First-principles data

At the a Pourbaix diagram (r2SCAN, with tabulated energies of ions and oxides) level, hexagonal Hf2Zr3Ir3N in P63/mcm, hexagonal (pH: 7) shows a ΔG_pbx (pH 7, 1.23 V) of 5.75 eV atom⁻¹, a fraction of atoms, not counting oxygen and hydrogen, that pass into solution or the gas phase at pH 7 and a potential of 1.23 V of 11 % and a Pilling–Bedworth ratio for the O-containing solids formed at pH 7 and 1.23 V of 1.8.